Q: What does r2SCANh give for pyrite-type osmium ditelluride?
A: The volume per atom is 22 A^3/atom.
When it is measured, the volume is 21.81 Å³/atom (diffraction).

Q: What does HSE06 give for orthorhombic Ta$_2$TiON$_4$ in Cmcm?
A: The volume per atom is 12 A^3/atom.

Q: What does r2SCAN give for Nd5NSe4 in P21/m?
A: The volume per atom is 25 A^3/atom.

Task: estimate the r2SCANh result for zinc-blende ZnS in F$\bar{4}$3m.
Answer: volume per atom 20 A^3/atom
Measurements on it find a volume of 20.51 Å³/atom (diffraction).

Q: What does HSE06 give for NiSnO3 in R-3?
A: The volume per atom is 11 A^3/atom.

Task: estimate the HSE06 result for tetragonal Ti$_6$BaO$_{12}$ in I4/m.
Answer: volume per atom 12 A^3/atom

Task: estimate the r2SCAN+rVV10 result for chalcopyrite MgGeSb$_2$.
Answer: volume per atom 31 A^3/atom

Q: What does r2SCAN give for Ir5ZnAl3Si in C2/m?
A: The volume per atom is 13 A^3/atom.